Simulation summary

Within MACE-MPA-0 (machine-learned potential), hexagonal lithium arsenide (Li3As) (P63/mmc) (remark: without LO-TO splitting) is found to have a highest phonon wavenumber at q = 0 (without LO–TO splitting) of 414 cm-1.
An ultrathin sheet of platinum selenide (PtSe2) was studied in PET-OMAD-S+D3(BJ) (machine-learned potential), where its average in-plane Young's modulus Y2D equals 49.83 N/m.
Measurements on Gd2O3 (Ia-3) find a volume of 15.80 Å³/atom (293 K, diffraction). hexagonal Gd2O3 (P-3m1) was studied in PBE, where its atomic volume equals 14.5 A^3/atom.
PbGeSiN4 (Pm) was studied in PBE+D3(BJ) (remark: doubtful: it includes the strain energy of another functional's geometry), where its E_f equals 0.07 eV per atom.
trigonal Li3Ag3PAs (P3m1) (at a pressure of 10 GPa) was studied in PBE, where its density of electronic states g(E) within roughly 0.2 eV on either side of the Fermi level equals 0.059 states/eV per atom.
Measurements on unstrained BaI2 (Pnma) find a volume of 42.18 Å³/atom (diffraction). Within PET-OMat-S (machine-learned potential), PbCl2-type BaI2 (under uniaxial strain of +1.5% in the [100] direction) is found to have an atomic volume of 44.6 A^3/atom.
Within MACE-MPA-0 (machine-learned potential), cubic Ba2ZnSeO6 (Fm-3m) is found to have a bulk modulus of 106 GPa.
Co2Fe3 (R-3m) was studied in PBEsol, where its net spin moment equals 2.19 μB per atom.
Al3B5N8 (Pmm2) (at 1 GPa) was studied in r2SCAN, where its calculated bandgap energy equals 3.25 eV.
cubic barium zirconium titanium oxide (Ba2ZrTiO6) (Fm-3m) was studied in PBE, where its atomic volume equals 14.0 A^3/atom.
Within LDA, Mo3Mn3IrPt (Pm) (+4.5% biaxial strain in the (001) plane, other dimensions held) is found to have a density of electronic states g(E) within roughly 0.2 eV on either side of the Fermi level of 1.202 states/eV per atom, an energy relative to the unstrained structure of 101.3 meV atom⁻¹ and an average in-plane stress (tensile positive) of 24.64 GPa.
Within PBEsol, rhombohedral magnesium zinc oxide (MgZn2O3) (R3) (at a pressure of 15 GPa) is found to have an effective mass of electrons of 0.24 m_e.
MgSc2C2 (P-6m2) (+1% biaxial strain in the (0001) plane) was studied in HSE06, where its calculated minimum direct band gap equals 0.758 eV.
Measurements on Cr2Te3 (P-31c) find an ordered moment of 2.78 μB (for Cr, the largest of three Cr sites, by neutron scattering, on a single crystal). rhombohedral chromium telluride (Cr2Te3) (R-3) was studied in PBEsol, where its density of electronic states g(E) within roughly 0.2 eV on either side of the Fermi level equals 0.342 states/eV per atom, its DOS spin polarization near EF equals 70.71 % and its max. atomic spin moment ms equals 2.981 μB.
Within PBEsol, SbAuNAs (R3m) (at 3 GPa) is found to have an atomic volume of 19.9 A^3/atom.
Within PBEsol+U, Cd4Mn2S3Se3 (P3m1) is found to have an effective mass of electrons of 0.09 m_e.
Within PBE, tetragonal barium scandium tantalum oxide (Ba2ScTaO6) (P4/mmm) is found to have an atomic volume of 14.3 A^3/atom.
Measurements on GeSe (Pnma) find a volume of 22.91 Å³/atom (diffraction). α-GeSe (Pnma) was studied in LDA, where its atomic volume equals 21.4 A^3/atom.
trigonal WReS3Te (P3m1) was studied in vdW-DF-cx, where its net spin moment equals 0.00 μB per atom.
Within PBEsol, CsRbAgInBr6 (F-43m) is found to have an E_f of -1.27 eV per atom.
Within LDA, trigonal gold copper bromide (AuCu5Br6) (P3m1) is found to have an E_f of -0.33 eV per atom.
orthorhombic BaBr2 (Pnma) was studied in PBEsol (remark: without LO-TO splitting), where its highest phonon wavenumber at q = 0 (without LO–TO splitting) equals 133 cm-1.
rhombohedral barium scandium zirconium oxide (BaSc2ZrO6) (R32) was studied in r2SCAN, where its effective mass of electrons equals 0.74 m_e.
Within PBEsol, hexagonal Co6TiSiGe5 (P6mm) (under uniaxial strain of +1.5% in the [0001] direction) is found to have an average strain perpendicular to the loading direction of -0.417 %.
Within PBE, rhombohedral intermetallic La2Au4AgPb (R-3m) ((10-10) plane strained biaxially by -2%) is found to have a cell length a of 5.249 Å, a lattice parameter c of 24.73 Å, a ρ of 12.01 g/cm^3, an average distance from each atom to its closest neighbor of 3.016 Å, a shortest Ag–neighbor distance in the first coordination shell of 2.958 Å and a largest Ag–ligand distance in the first coordination shell of 3.493 Å.
Experimentally, unstrained Cu0.75Ni0.25 (alloy, Fm-3m) has a band gap of 0 eV (metallic, no gap). Within PBE, cubic intermetallic NiCu3 (Pm-3m) (fixed PtCu3 cell) is found to have a calculated bandgap energy of 0.00 eV.
Within PET-OMat-S+D3(BJ) (machine-learned potential), rhombohedral lanthanum bismuth iron oxide (LaBiFe2O6) (R3) is found to have a Hill shear modulus of 67.91 GPa, a VRH-averaged elastic modulus E of 174.3 GPa, a C11 of 257.9 GPa, a C12 of 124.7 GPa, a C13 of 71.45 GPa and a C33 of 189.2 GPa.
Within MACE-MPA-0 (machine-learned potential), monoclinic In5AlP4As2 (Cm) is found to have a lowest Γ-point phonon frequency excluding acoustic modes (imaginary reported as negative) of 55.94 cm-1.
As measured, InGaP2 (phase not stated) has a band gap of 1.83 eV (p-type). CuAu-ordered InGaP2 (P-4m2) (+1.5% [110] uniaxial strain, lateral dimensions fixed) was studied in HSE06@PBE, where its calculated bandgap energy equals 1.62 eV.
When KCrF3 (C2/m) is measured, the ordered moment is 3.34 μB (for Cr, at 10 K, by neutron diffraction, on a polycrystal). KCrF3 (Pm-3m) was studied in LDA, where its density of electronic states g(E) within roughly 0.2 eV on either side of the Fermi level equals 0.185 states/eV per atom, its DOS spin polarization near EF equals 100 % and its max. atomic spin moment ms equals 3.720 μB.
Within PBE, rhombohedral cobalt nickel silicide (CoNi3Si4) (R3) (shear strain of +4.5% between the [0001] and [11-20] directions) is found to have an average distance from each atom to its closest neighbor of 2.345 Å, a shortest Si–neighbor distance in the first coordination shell of 2.319 Å and a largest Si–ligand distance in the first coordination shell of 2.835 Å.
When AgBiSe2 (P-3m1) is measured, the formation enthalpy is -94.1 kJ/mol (298 K, EMF). Within PBEsol, rhombohedral AgBiSe2 is found to have an E_f of -0.26 eV per atom.